Computed values

AgP₂VSe₆ (#5)
functional: PBE+D3(BJ)
net magnetic moment μ: 0.2 Bohr magnetons per atom
experimental value: saturation moment per atom = 0.15 μB (isothermal magnetization)

ordered W₀.₅Mo₀.₅O₂, nanosheet
functional: r²SCAN
conduction band minimum below the vacuum level: 5.5 eV

ordered Sn₂.₅Ge₀.₅C₂(11-20) (#160), 3.7 Å film
functional: r²SCAN
valence band maximum below the vacuum level: 5.0 eV

ordered TaNbMo₀.₅W₀.₅P₃ (#38)
functional: SevenNet-0 (machine-learned potential)
bulk modulus: 197 GPa

4H-SiC (P63mc), Al substituting for Si (site 2 of 2), 1 in 16
functional: GGA-PBEsol
energy of substitution: 1.8 eV

zirconium tantalum carbide (ZrTa₂C₃) (#139)
functional: MACE-MPA-0 (machine-learned potential)
formation enthalpy: -0.7 eV atom⁻¹

Ga2BAs3 (P3m1)
functional: PBE0
calculated largest spacing between adjacent energy levels near the Fermi level: 1.554 eV
calculated ε(lowest unoccupied) − ε(highest occupied): 1.554 eV

CdSnS2 (R3m), sheet, 2 layers
functional: r²SCAN+D3(BJ)
remark: doubtful
valence band maximum below the vacuum level: 6.5 eV

Pb₃SSeTe(100) (#107), 6.5 Å film
functional: GGA-PBEsol
conduction band minimum below the vacuum level: 4.1 eV

ordered Ta₀.₅Nb₀.₅Ru(110) (#123), 4.3 Å film
functional: PET-OMat-S (machine-learned potential)
surface energy σ: 2.3 J m-2

Cd5SSe4 (Imm2), neutral Cd vacancy (next to 4 Se), 30-atom cell, from the pure elements
functional: PET-OMat-S (machine-learned potential)
E_form: 3.3 eV

YSeH (#187), Zr-for-Y substitution, under +0.5% of biaxial strain in the (0001) plane (on the ordered crystal's own axes), 1 in 8
functional: GGA-PBE
cell length a: 3.863 angstrom
unit-cell edge length c: 3.864 angstrom
⟨dNN⟩ (dopant site, 3-fold coordination): 2.066 angstrom
change in average atomic volume: -1.150 %

TlBiSeTe(11-20) (#160), 4.4 Å film
functional: SevenNet-l3i5 (machine-learned potential)
surface energy σ: 0.1 J m-2

TaVN (P4/nmm), (100) surface, 4.6 Å film
functional: GGA-PBEsol
work function φ: 4.0 eV

cesium erbium selenide (CsErSe₄) (#125), (100) surface plane, 6.1 Å film
functional: GGA-PBEsol
remark: not the ground state
conduction band minimum below the vacuum level: 4.5 eV

Au(110) (#229), 6.9 Å film
functional: PBE+rVV10L
remark: doubtful
density of electronic states g(E) within roughly 0.2 eV on either side of the Fermi level: 0.305 states/eV per atom